Calculated properties

[HSE06@PBE] Be2Cd3Te6Zn (space group P1, triclinic), neutral Zn_Cd defect (site 1 of 3), cell size N_atoms = 36: calculated largest energy gap near the Fermi level = 2.284 eV, calculated HOMO-LUMO gap = 2.284 eV
[DFT-HSE06] pyrite FeS2 (space group Pa-3): calculated largest energy gap near the Fermi level = 1.849 eV, calculated HOMO-LUMO gap = 1.849 eV
[DFT-r2SCAN] AlN6Sc2Y3 (space group P3m1, trigonal): calculated largest energy gap near the Fermi level = 0.567 eV, calculated HOMO-LUMO gap = 0.567 eV
[BLYP] MgO6Zn5 (space group Cm, monoclinic): calculated largest energy gap near the Fermi level = 1.349 eV, calculated HOMO-LUMO gap = 1.349 eV
[PBEsol0] AgCrS2 (space group R3m), under -2% of biaxial strain in the (0001) plane: calculated largest energy gap near the Fermi level = 2.368 eV, calculated HOMO-LUMO gap = 2.368 eV, maximum spin magnetic moment on a single atom = 2.745 μ_B; vs lab value: AgCrS2 (R3m): ordered moment = 2.66 μB (for Cr, at 1.5 K, by neutron diffraction, on a powder)
[DFT-PBEsol] Suzuki phase Cl8MnNa6: calculated largest energy gap near the Fermi level = 2.355 eV, calculated HOMO-LUMO gap = 2.355 eV
[DFT-r2SCAN] O3-type CrNaS2: calculated largest energy gap near the Fermi level = 1.699 eV, calculated HOMO-LUMO gap = 1.699 eV
[DFT-HSE06] LiNaO6Ta2 (space group R3, rhombohedral), W_Ta defect (site 2 of 2), site fraction 1/8: calculated largest energy gap near the Fermi level = 3.677 eV, calculated HOMO-LUMO gap = 0.000 eV
[DFT-HSE06] Ge2N4O2SiTi (space group P1, triclinic): calculated largest energy gap near the Fermi level = 4.226 eV, calculated HOMO-LUMO gap = 4.226 eV
[DFT-HSE06] AsBe2K2P (space group P-6m2, hexagonal), Ge_As defect, site fraction 1/4: calculated largest energy gap near the Fermi level = 0.852 eV, calculated HOMO-LUMO gap = 0.000 eV
[DFT-HSE06] α-Ge3N4, neutral N_i defect, cell size N_atoms = 28: calculated largest energy gap near the Fermi level = 1.471 eV, calculated HOMO-LUMO gap = 1.067 eV, M_tot per cell = 1 μ_B, maximum spin magnetic moment on a single atom = 0.556 μ_B
[DFT-PBEsol] MoO6W (space group P4mm, tetragonal) (remark: doubtful: the k-points may have missed a band edge, or a crossing of bands): calculated largest energy gap near the Fermi level = 0.219 eV